First-principles data

At the r²SCAN+rVV10 level, hexagonal Laves phase Al2Hf shows a magnetization M of 0.00 μB/atom.
According to DFT-HSE06, Ag2Se (Pnma) has a calculated direct gap E_g^dir of 0.32 eV. Measurements on Ag2Se (P212121) find a band gap of 0.07 eV (approximate).
According to DFT-HSE06, Ca3GaAs3 (Pnma) has a magnetization M of 0.00 μB/atom.
At the DFT-r2SCAN level, Mn13Fe2 (P-1) shows a magnetization M of 0.00 μB/atom.
At the DFT-r2SCAN level, ZnGaAlO4 (Cmcm) shows a magnetization M of 0.00 μB/atom.
According to r²SCAN+rVV10, a (110)-oriented surface of AgIrSc2 (No. 225) has a surface formation energy of 1.62 J m⁻².
At the r²SCAN+rVV10 level, InGeTe3 (P-31m) shows a shear elastic modulus of 15 GPa and a Young's modulus of 39 GPa.
According to DFT-r2SCAN, Zr2AlGe (P21/m) has a mean energy for a set of vacant lattice sites of 2.67 eV.
At the a search for hops corrected in HSE06 (with a learned potential, which alone relaxed some or all structures) level, ErCrF6 (P312) (ion: F, by: vacancy, directions: 1) (remark: here with no correction for the supercell's size) shows a F vacancy migration barrier along the lowest-energy path (HSE06) of 0.744 eV.
At the DFT-r2SCAN level, 6H-AlCaSi shows a volume of 22.3 Å³/atom.
According to DFT-HSE06, Li24Nb7PO32 (R3m) has a volume of 9.1 Å³/atom.
At the DFT-r2SCAN level, La2NiZn (No. 11) shows a Wulff shape elongation of 1.11, a flatness of the equilibrium crystal shape of 1.245, a Wulff area ratio A_{hkl}/A_total for the dominant form of 24 %, an average surface energy of the equilibrium crystal shape of 0.80 J m⁻², a formation energy of a 5-nanometer particle of -0.115 eV atom⁻¹ and a particle sphericity from the Wulff construction of 0.91.
At the DFT-r2SCAN level, the (11-22) surface of V5Ge3B (P63/mcm) shows a WF of 4.46 eV.
At the r²SCAN+U level, scheelite-type O4SrW shows an incompressibility of 74 GPa. Experiment gives it a bulk modulus of 63 GPa (scheelite, powder, ADXRD in diamond-anvil cell).
According to r²SCAN0, Ba9Ca17MnO27 (No. 156) has a calculated bandgap energy of 4.12 eV.
At the DFT-r2SCAN level, BSc6 (No. 162) shows a mass density of 2.89 g cm⁻³, an E_coh per atom of 4.39 eV atom⁻¹ and a density of states at the Fermi level of 0.666 per eV per atom.
According to DFT-r2SCAN, a (100)-oriented surface of AlNb6Sn (No. 200) has a surface formation energy of 2.10 J m⁻².
According to DFT-PBEsol, a (100)-oriented surface of AlGa2N3 (No. 44) has a surface formation energy of 2.11 J m⁻².
At the DFT-r2SCAN level, MnSn4 (No. 139) shows a ΔH_f of 0.05 eV atom⁻¹.
At the DFT-HSE06 level, SbSc6Se3 (No. 11) shows a calculated bandgap energy of 0.00 eV.
At the DFT-r2SCAN level, Gd3MgO (No. 221) shows a shear elastic modulus of 40 GPa and a Young's modulus of 100 GPa.
At the r²SCAN+rVV10 level, BiIn2Se (No. 123) shows a magnetization M of 0.00 μB/atom.
At the rev-vdW-DF2 level, TaS2 (P-6m2) shows a magnetization M of 0.00 μB/atom.
According to DD-RSH-CAM with spin-orbit coupling, Ag2BeGeSe4 (No. 82) has a calculated bandgap energy of 2.00 eV.
According to the study of adsorption in HSE06 (starting from r²SCAN's structures), a (10-10)-oriented surface of B3Ru2 (No. 194) has a DFT-HSE06 adsorption energy of atomic hydrogen of -0.624 eV, an energy of adsorption of CO from the Heyd–Scuseria–Ernzerhof (HSE06) functional of -2.41 eV and a HSE06-calculated ΔE_H* − ΔE_CO* of 1.79 eV.
At the DFT-HSE06 level, BiO4Zr (No. 2) shows a calculated bandgap energy of 2.11 eV.
According to DFT-r2SCAN, a (112)-oriented surface of FeGe3La (No. 107) has a surface formation energy of 1.02 J m⁻².
At the RPA, on RPBE's structures level, a (112)-oriented surface of D022 Al3Ta (sites: 2) shows a CO adsorption energy (RPA) of -1.74 eV.
At the DFT-r2SCAN level, ZnAl (R-3m) shows a magnetization M of 0.00 μB/atom.
At the DFT-HSE06 level, Cd2Hg2Se5Zn (No. 119) shows a calculated bandgap energy of 0.78 eV.
According to DFT-HSE06, AsMg8Sb15Sn8 (No. 5) has a mass density of 4.63 g cm⁻³ and a decomposition energy (negative if stable) of 15 meV/atom.
According to RPA, on RPBE's structures, a (0001)-oriented surface of PtRu2 (No. 166) (sites: 2) has a CO adsorption energy (RPA) of -0.94 eV.